We ran hybrid DFT (HSE06) on Nb₂PdSe₄ (space group C2/m) and found that its theoretical band gap is 0.00 eV. When Sc₂AuGa₃ (space group P3m1) (strained +1.8% in shear between [0001] and [11-20]) is calculated with PET-MAD-S 1.6 (machine-learned potential), the total energy per atom referenced to zero strain is 1.193 meV atom⁻¹ and the τ_shear is 1.140 GPa. When In₅GaSe₆ (space group Cm) (biaxially strained by +2% in the (001) plane) is calculated with r2SCAN+D3(BJ), the V/N is 29.4 A^3/atom. We ran MS0 on CsRbCdNiF6 (space group F-43m) (spins ferromagnetic) and found that its magnetic moment is 0.20 μB/atom. We ran MACE-MPA-0 (machine-learned potential) on Cu₄NiCd (space group P4/mmm) (remark: doubtful: it relaxed to a cell whose proportions differ from the given one's by over 8%) and found that its wavenumber of the lowest-lying optical phonon at the Brillouin zone centre (negative if imaginary) is 85.27 1/cm. When Ga₄AsTe₃ (space group Cmmm) is calculated with DFT-PBEsol, the formation energy from the elements is -0.18 eV atom⁻¹. When FePt2Ni (space group P4/mmm) (+1.5% biaxial strain in the (001) plane, other dimensions held) is calculated with WC, the magnetic moment is 1.21 μB/atom. When In₃Al₂Ga₂Sb₂As₅ (space group Cm) is calculated with PET-OMat-S (machine-learned potential), the formation energy from the elements is -0.23 eV atom⁻¹. We ran optB88-vdW on Ba3Ag2Bi4 (space group C2/m) (remark: doubtful: it includes the strain energy of another functional's geometry) and found that its formation energy from the elements is -0.58 eV atom⁻¹. When Ga₇Bi₃As₂Sb₂ (space group R3m) is calculated with PET-MAD-S 1.6 (machine-learned potential), the wavenumber of the lowest-lying optical phonon at the Brillouin zone centre (negative if imaginary) is 23.92 1/cm. We ran DFT (LDA) on B19 MoRh (space group Pmma) (uniaxial strain ∥ [100]: +2.4%) and found that its N(E) within ~0.2 eV of EF is 0.784 states/eV per atom and its average band velocity magnitude at EF is 5.177 10⁵ m/s. When brownmillerite Sr₂In₂O₅ (space group Ima2) (uniaxial strain ∥ [010]: -1%) is calculated with hybrid DFT (HSE06), the V/N is 15.6 A^3/atom. In experiments on unstrained Sr2In2O5 (Ima2), the volume is 15.46 Å³/atom (diffraction). We ran optB88-vdW on TaTe₂ (space group R-3m) and found that its second-order elastic constant C33 is 38.12 GPa, its second-order elastic constant C44 is 9.13 GPa and its ν (Hill average) is 0.254. We ran hybrid DFT (HSE06) on cubic perovskite SrFeO3 (space group Pm-3m) and found that its V/N is 11.3 A^3/atom. When FePt₂Zn (space group P4/mmm) is calculated with DFT-PBEsol, the lattice parameter along the a axis is 2.769 Å, the c-axis length is 7.156 Å, the ρ is 15.48 g/cm3, the nearest-neighbor distance averaged over all atoms is 2.644 Å, the shortest Zn–neighbor distance in the first coordination shell is 2.669 Å and the maximum distance from Zn to its first-shell neighbors is 2.769 Å. We ran hybrid DFT (HSE06) on TiRuNi₂Ge₂ (space group P4mm) and found that its V/N is 13.3 A^3/atom.